First-principles data

formula, space group, case, theory, remark, result, experiment
cubic trisodium bismuthide, -, "neutral Na vacancy (next to 4 Bi and 4 Na), cell size N_atoms = 32", r²SCAN, -, mean outward relaxation of the nearest neighbours around the defect -0.491 Å; maximum change in position of a host atom 1.028 Å, -
CoMoSi, "Pnma, No. 62", "(100) surface, film thickness 6.0 Å", GGA-PBE, -, nearest-neighbor distance averaged over all atoms 2.352 Å; film thickness t from the outermost nuclear positions 5.881 Å; shortest interatomic distance 2.262 Å, -
Sn2Ir, "Fm-3m, No. 225", "Ir-site Pt, x_Pt = 25%", GGA-PBE, doubtful, electronic DOS in a window of about ±0.4 eV centered on the Fermi energy 0.334 states/eV per atom, -
LaGeSn, "I-4m2, No. 119", "(100) surface, film thickness 6.5 Å", GGA-PBE, -, surface energy 0.74 J/m2, -
B2 TiCo, "Pm-3m, No. 221", -, GGA-PBE, -, volume 13.3 A^3/atom, -
AlGaNAs, "P3m1, No. 156", "(11-20) surface, film thickness 3.6 Å", SevenNet-l3i5 (machine-learned potential), -, surface energy 0.11 J/m2, -
Ni2GaAl, Fm-3m, "(110) surface, 6.1 Å film", WC, doubtful: it includes the strain energy of another functional's geometry, surface energy 1.68 J/m2, -
BaTiO3, Pm, "neutral H interstitial, 30-atom cell", GGA-PBEsol, -, maximum change in position of a host atom 0.260 Å, -
NbTaLi2O6, "R3, No. 146", -, HSE06@PBE, -, calculated Eg 5.98 eV, -
Zr3O, "P6322, No. 182", "O-site S, 1-in-6 replacement", MACE-MPA-0 (machine-learned potential), -, substitutional energy 3.25 eV, -
CuAl2, "P-3m1, No. 164", "neutral Al-on-Cu antisite defect, supercell of 27 atoms, under aluminum-rich conditions", PET-OMat-S (machine-learned potential), -, E_f 0.24 eV, -
Fe2CeSi2, "I4/mmm, No. 139", "(101) surface, film thickness 10.9 Å", LDA, doubtful, electronic DOS in a window of about ±0.2 eV centered on the Fermi energy 1.441 states/eV per atom, -
Li3NaH4, "Pm-3m, No. 221", -, PW91, -, ΔEf -0.32 eV per atom, -
MoWSe2S2, "P3m1, No. 156", "neutral Se vacancy (site 3 of 4), 36-site supercell, all Δμ = 0 relative to the elemental phases", r²SCAN, doubtful: it includes the strain energy of another functional's geometry, E_f 2.61 eV, -
CrO2, -, "(001) film, about 7 Å thick", GGA-PBEsol, -, vacuum work function 5.96 eV, -
TlCr2, "I4/mmm, No. 139", "(100) surface, film thickness 7.6 Å", vdW-DF-cx, doubtful, vacuum work function 3.87 eV, -
CsSbO2, "C2/c, No. 15", -, MACE-MPA-0 (machine-learned potential), -, ΔEf -1.66 eV per atom, -
ScYN2, "P4/mmm, No. 123", "(110) surface, film thickness 7.0 Å", GGA-PBE, -, electron affinity χ 2.98 eV, -
Al2InAs3, "Imm2, No. 44", "(010) surface, film thickness 6.2 Å", GGA-PBE, -, valence band maximum below the vacuum level 5.17 eV, -
PbSiC2, "P-4m2, No. 115", "neutral Pb-on-Si antisite defect, 32-site supercell, all Δμ = 0 relative to the elemental phases", MACE-MPA-0 (machine-learned potential), -, E_f 3.70 eV, -
elemental sodium (Na), "Pm-3n, No. 223", -, PET-OMAD-S (machine-learned potential), -, volume 36.6 A^3/atom, "Na (Im-3m): volume 37.71 Å³/atom (5 K, diffraction)"
Rb2PdTe2, Immm, "(100) surface, 5.9 Å film", SevenNet-l3i5 (machine-learned potential), -, surface energy 0.34 J/m2, -
GaIn2Se2S, -, nanosheet, GGA-PBEsol, doubtful: it includes the strain energy of another functional's geometry, ΔEf -0.49 eV per atom, -
delta-titanium(III) nitride, -, "neutral C interstitial, cell size N_atoms = 32", GGA-PBEsol, -, maximum change in position of a host atom 1.285 Å, -
CaGeN2, I-42d, "(110) surface, 5.7 Å film", GGA-PBEsol, -, valence band maximum below the vacuum level 4.39 eV, -
Mo2S3Se, C2/m, -, PET-OMat-S+D3(BJ) (machine-learned potential), -, volume 18.1 A^3/atom, -
iron monosulfide (FeS), "P4/nmm, No. 129", -, MACE-MPA-0 (machine-learned potential), doubtful: it includes the strain energy of another functional's geometry, ΔEf -0.50 eV per atom, "FeS (α, iron-rich pyrrhotite): formation enthalpy -100 kJ/mol"
Al2CuAg, "Imm2, No. 44", -, GGA-PBE, -, compression modulus 100 GPa, -
In2Al3As3Sb2, "Cm, No. 8", -, PET-MAD-S 1.6 (machine-learned potential), -, Voigt–Reuss–Hill shear modulus 28.45 GPa; Hill-averaged Young's modulus 72.91 GPa; max. Γ phonon freq. (computed cell) 344.8 cm-1; ΔH_mix relative to In5As3Sb2 (Cm) and Al5As3Sb2 (Cm) 14.95 meV/atom; νH 0.282; Vickers hardness HV from an empirical formula 4.295 GPa, -
AlSc4YN6, "C2/m, No. 12", -, r²SCAN, -, average nearest-neighbor distance around Sc (CN = 6) 2.262 Å; average nearest-neighbor distance around Al (CN = 6) 2.202 Å, -
Ga2In2STe3, "P3m1, No. 156", "In-site Zn (next to 1 In and 3 Te), 1-in-8 replacement", HSE, -, calculated widest DOS gap near the Fermi level EF 1.020 eV; calculated ε(lowest unoccupied) − ε(highest occupied) 0.000 eV, -
Al3Ga2InP6, "Cm, No. 8", -, MS2, doubtful: it includes the strain energy of another functional's geometry, ΔH_mix relative to GaAlP2 (R3m) and InAlP2 (R3m) -2.112 meV/atom, -